AgPdO₂ in Pmna, #53
functional: HSE06 hybrid DFT
calculated smallest direct gap: 1.52 eV

CoPuF5 in C2/c
functional: HSE06 hybrid DFT
calculated smallest direct gap: 3.88 eV

HgGeF₆ in R-3, #148
functional: HSE06 hybrid DFT
calculated smallest direct gap: 4.96 eV
calculated electronic band gap Eg with SOC included: 4.81 eV
calculated lowest direct energy gap with spin–orbit effects: 4.82 eV

NaW₆CCl₁₈ in P1, #1
functional: HSE06 hybrid DFT
calculated smallest direct gap: 1.07 eV

Ag₄TeF₁₀ in I4/m, #87
functional: HSE06 hybrid DFT
calculated smallest direct gap: 0.44 eV

YCuSnTe3 in Cmcm
functional: HSE06 hybrid DFT
calculated smallest direct gap: 1.43 eV
calculated electronic band gap Eg with SOC included: 0.78 eV
calculated lowest direct energy gap with spin–orbit effects: 1.28 eV

V₃O₅ in P-1, #2
functional: HSE06 hybrid DFT
calculated smallest direct gap: 1.88 eV
experiment: V3O5 (P2/c): optical gap = 0.62 eV (298 K)

melilite-type Sr₂ZnGe₂OS₆
functional: HSE06 hybrid DFT
calculated smallest direct gap: 3.64 eV
calculated electronic band gap Eg with SOC included: 3.59 eV
experiment: band gap = 3.3 eV (powder, 295 K, diffuse reflectance), band gap = 3.73 eV (tetragonal)

TaSbO₄ in P-1, #2
functional: HSE06 hybrid DFT
calculated smallest direct gap: 3.80 eV
calculated electronic band gap Eg with SOC included: 3.70 eV
calculated lowest direct energy gap with spin–orbit effects: 3.71 eV
experiment: TaSbO4 (phase not stated): band gap = 3.7 eV (powder); TaSbO4 (Pna21): band gap = 3.7 eV (powder, diffuse reflectance)

KSi₂O₃N in P6₃22, #182
functional: HSE06 hybrid DFT
calculated smallest direct gap: 5.67 eV
calculated electronic band gap Eg with SOC included: 5.58 eV

Rb₂TlAs in P2₁/m, #11
functional: HSE06 hybrid DFT
calculated smallest direct gap: 0.93 eV
calculated electronic band gap Eg with SOC included: 0.93 eV
calculated lowest direct energy gap with spin–orbit effects: 0.93 eV

ZnV2O6 in Amm2
functional: HSE06 hybrid DFT
calculated smallest direct gap: 3.33 eV
calculated electronic band gap Eg with SOC included: 3.30 eV
experiment: ZnV2O6 (C2/m): smallest direct gap = 2.6 eV (powder, diffuse reflectance), band gap = 2.09 eV (powder, diffuse reflectance)

CuZnP₂O₇ in C2, #5
functional: HSE06 hybrid DFT
calculated smallest direct gap: 4.06 eV

Fr₂TlAlH₆ in Fm-3m, #225
functional: HSE06 hybrid DFT
calculated smallest direct gap: 2.74 eV
calculated electronic band gap Eg with SOC included: 1.63 eV
calculated lowest direct energy gap with spin–orbit effects: 2.13 eV

C₁₂H₁₂CrO₆ in R3c, #161
functional: HSE06 hybrid DFT
calculated smallest direct gap: 4.58 eV
calculated electronic band gap Eg with SOC included: 4.57 eV

Na₂BaWF₈ in P-1, #2
functional: HSE06 hybrid DFT
calculated smallest direct gap: 2.33 eV